Computed values

ZrPI (Pmmn)
functional: HSE06
calculated least direct gap: 0.65 eV

InLa3S6 (Pnn2)
functional: HSE06
calculated least direct gap: 1.82 eV

ReAuO4 (P3121)
functional: HSE06
calculated least direct gap: 3.79 eV

BeRbBr3 (R3m)
functional: HSE06
calculated least direct gap: 5.60 eV

Na2KBN2 (I4/mmm)
functional: HSE06
calculated least direct gap: 3.49 eV

TeSeO4 (P-4)
functional: HSE06
calculated least direct gap: 4.24 eV

rubidium dibromoiodate (P21/m)
functional: HSE06
calculated least direct gap: 2.80 eV

Cs2GeBr2F4 (I4/mmm)
functional: HSE06
calculated least direct gap: 5.01 eV

AuCuSe4 (P21/m)
functional: HSE06
calculated least direct gap: 1.15 eV

zirconium(II) chloride (P63/mmc)
functional: HSE06
calculated least direct gap: 2.06 eV

AsPO4 (Cc)
functional: HSE06
calculated least direct gap: 5.81 eV
density: 3.47 g/cm³

CaLi4N2 (I41/amd)
functional: HSE06
calculated least direct gap: 2.44 eV

alpha-bismuth sesquioxide
functional: HSE06
calculated least direct gap: 3.59 eV
experiment: Bi2O3 (β, tetragonal, P-421c): band gap = 2.58 eV

LiI3 (C2)
functional: HSE06
calculated least direct gap: 1.92 eV

caesium auride (Pnma)
functional: HSE06
calculated least direct gap: 0.85 eV

KH2PO4 (Fdd2)
functional: HSE06
calculated least direct gap: 7.43 eV
experiment: KH2PO4 (tetragonal paraelectric, I-42d): band gap = 7.6 eV